Simulation summary

Within rev-vdW-DF2, LaAgSb2 (P4/nmm, No. 129) is found to have a volume per atom of 26 Å^3/atom. wurtzite-derived BeSiN2 was studied in PBE, where its volume per atom equals 8 Å^3/atom. Measurements on BeSiN2 (Pna21) find a volume of 8.36 Å³/atom (diffraction). rubidium-intercalated graphite (RbC8) was studied in LAK, where its volume per atom equals 14 Å^3/atom. chalcopyrite ZnGeAs2 was studied in HSE06, where its volume per atom equals 23 Å^3/atom. As measured, ZnGeAs2 (I-42d) has a volume of 22.40 Å³/atom (diffraction). Within LDA, marcasite FeTe2 is found to have a volume per atom of 20 Å^3/atom. In the lab, it shows a volume of 21.44 Å³/atom (diffraction). Within RPBE, fluorite TbO2 (Fm-3m, No. 225) (4f in valence) is found to have a volume per atom of 13 Å^3/atom. As measured, it has a volume of 11.81 Å³/atom (diffraction). Within HSEsol, ZnSnSb2 (I-42d) is found to have a volume per atom of 31 Å^3/atom. nantokite (CuCl) was studied in LDA, where its volume per atom equals 18 Å^3/atom. Experiment gives it a volume of 19.90 Å³/atom (diffraction). Ti3SiC2 (P63/mmc) was studied in PBE0, where its volume per atom equals 12 Å^3/atom. Measurements on Ti3SiC2 (P63/mmc) find a volume of 11.89 Å³/atom (diffraction). γ-Ge3N4 was studied in SCAN, where its volume per atom equals 10 Å^3/atom. Within OFR2, zincblende HgSe is found to have a volume per atom of 29 Å^3/atom. When it is measured, the volume is 28.07 Å³/atom (diffraction). Fe2MnGa (Fm-3m, No. 225) was studied in r2SCAN0, where its volume per atom equals 14 Å^3/atom. Within vdW-DF-cx, marcasite-type CrSb2 is found to have a volume per atom of 22 Å^3/atom. As measured, CrSb2 (Pnnm) has a volume of 22.59 Å³/atom (diffraction). spinel ZnCr2S4 (Fd-3m) was studied in BLYP, where its volume per atom equals 19 Å^3/atom. Experiment gives it a volume of 17.78 Å³/atom (diffraction). B2 ScIr was studied in vdW-DF-cx, where its volume per atom equals 16 Å^3/atom. Measurements on it find a volume of 16.48 Å³/atom (diffraction). Within RPBE, TmAu2 (I4/mmm, No. 139) is found to have a volume per atom of 21 Å^3/atom. Experimentally, it has a volume of 19.69 Å³/atom (diffraction). Within LDA, Ba4Cu3Ge20 clathrate is found to have a volume per atom of 21 Å^3/atom. Experiment gives it a volume of 22.53 Å³/atom (diffraction). Within PBE, ReCl3 (R-3m, No. 166) (remark: it relaxed far from the starting structure) is found to have a volume per atom of 32 Å^3/atom. In the lab, it shows a volume of 26.13 Å³/atom (diffraction). β-NbPt3 was studied in LAK, where its volume per atom equals 16 Å^3/atom. Experimentally, it has a volume of 15.35 Å³/atom (diffraction). BaSrTi2O6 (Fm-3m) was studied in optB88-vdW, where its volume per atom equals 12 Å^3/atom. Within r2SCANh, monoclinic CuO (C2/c, No. 15) (remark: it relaxed far from the starting structure) is found to have a volume per atom of 11 Å^3/atom. In the lab, it shows a volume of 10.13 Å³/atom (diffraction). Within HSE06+D3, Ta2AlC MAX phase is found to have a volume per atom of 14 Å^3/atom. Within r2SCANh, cotunnite-type SrH2 (Pnma) is found to have a volume per atom of 15 Å^3/atom. Experiment gives it a volume of 14.93 Å³/atom (293 K, diffraction). Within vdW-DF3-opt2, vysotskite (PdS) (P42/m) is found to have a volume per atom of 17 Å^3/atom. In experiments on it, the volume is 17.08 Å³/atom (diffraction).